Simulation summary

According to HSE06, CsNa2LaCl6 (R3) has a calculated E_g of 6.53 eV.
At the r2SCAN level, Pb3Se2Te (P-3m1) shows a calculated E_g of 0.81 eV.
According to HSE06, ordered FrMnBr0.5Cl2.5 (Amm2) (remark: not the ground state) has a calculated E_g of 4.26 eV.
According to DD-r2SCANH, BiTaO4 (I41/a) has a calculated E_g of 5.15 eV. As measured, BiTaO4 (P-1) has a band gap of 2.77 eV (powder, UV-visible diffuse reflectance).
According to HSE06, Sc4BiSb3 (Cmmm) has a calculated E_g of 0.00 eV.
At the SCAN level, Nb3Ru2Mo4 (P-3m1) shows a calculated E_g of 0.00 eV.
At the WC level, SrCdC2N4 (P2/m) shows a calculated E_g of 2.07 eV.
At the DD-RSH-CAM level, MgSc2O4 (R3m) shows a calculated E_g of 7.82 eV.
At the LAK level, ordered Ga0.2In0.8P0.4As0.6 (Imm2) ((001) biaxial strain, ε = +1%) shows a calculated E_g of 0.92 eV.
According to PBEsol, rock salt SrS (Fm-3m) has a calculated E_g of 2.30 eV. In experiments on it, the band gap is 4.1 eV.
According to r2SCAN+D4, GaAl2As2Sb (Imm2) ((010) biaxial strain, ε = +3.6%) has a calculated E_g of 1.15 eV.
According to HSE03, HfTiAg (P4/nmm) has a calculated E_g of 0.00 eV.
According to vdW-DF2, Lu3ScS8 (P1) has a calculated E_g of 1.83 eV.
According to HISS, CoZn2Al6 (P-62m) has a calculated E_g of 0.00 eV.
At the r2SCAN level, ordered Ge0.5Si0.5O2 (P2221) shows a calculated E_g of 5.23 eV.
At the PBE0-1/3 level, In5P3SO2 (Pmm2) shows a calculated E_g of 1.56 eV.
At the optB88-vdW level, SrBi2HfO6 (R3) (under 4 GPa pressure) shows a calculated E_g of 3.14 eV.
According to r2SCAN, GaPOSeS2 (P1) has a calculated E_g of 2.92 eV.
At the HSE06 level, KLi2Sb (Pmmn) shows a calculated E_g of 1.46 eV.
At the DD-RSH-CAM level, Al2SSeTe (Cm) shows a calculated E_g of 2.59 eV.
According to SCAN+rVV10, In2TiF6 (C2/m) (+3% [001]/[010] shear strain) has a calculated E_g of 1.65 eV.
According to HSE06, ordered NaHgTe0.5Se0.5 (C2/m) has a calculated E_g of 1.70 eV.
According to PBEsol+D3(BJ), ordered Al0.6Ga0.4Sb0.4As0.6 (Cm) ((001) biaxial strain, ε = -1%) has a calculated E_g of 0.82 eV.
At the TASK level, ordered Sn0.25Ge0.75S (Pm) (constrained to the SnGe3Se4 lattice) shows a calculated E_g of 2.05 eV. Experimentally, Sn0.25Ge0.75S (Pnma) has a band gap of 1.4 eV (nanostructure, diffuse reflectance).
At the HSEsol level, Ca2ZnNi2 (Immm) (+0.8% biaxial strain in the (100) plane) shows a calculated E_g of 0.00 eV.
At the r2SCAN level, PbGe8Si3 (P3m1) (under 2 GPa pressure) shows a calculated E_g of 0.00 eV.
At the HSE12s level, Cu3Nb2O8 (P-1) (remark: not the ground state) shows a calculated E_g of 4.12 eV. Experiment gives Cu3Nb2O8 (P-1) a band gap of 2.5 eV (film, 145 nm, 295 K, UV-vis absorption edge).
At the HSE06 level, Y2SiGe (Amm2) shows a calculated E_g of 0.00 eV.
At the HSE06 level, A15 Nb3Sb ((110) biaxial strain, ε = +2.4%) shows a calculated E_g of 0.00 eV. Experiment gives unstrained Nb3Sb (A15, Pm-3n) a band gap of 0 eV (a metal, no gap).
At the HSE06 level, Ga2CS (I-42d) shows a calculated E_g of 2.53 eV.
At the LDA level, SiN2 (Pa-3) (+1.2% biaxial strain in the (001) plane) shows a calculated E_g of 5.08 eV.
According to evGW0@r2SCAN, half-Heusler ZrCoSb (F-43m) has a calculated E_g of 1.34 eV.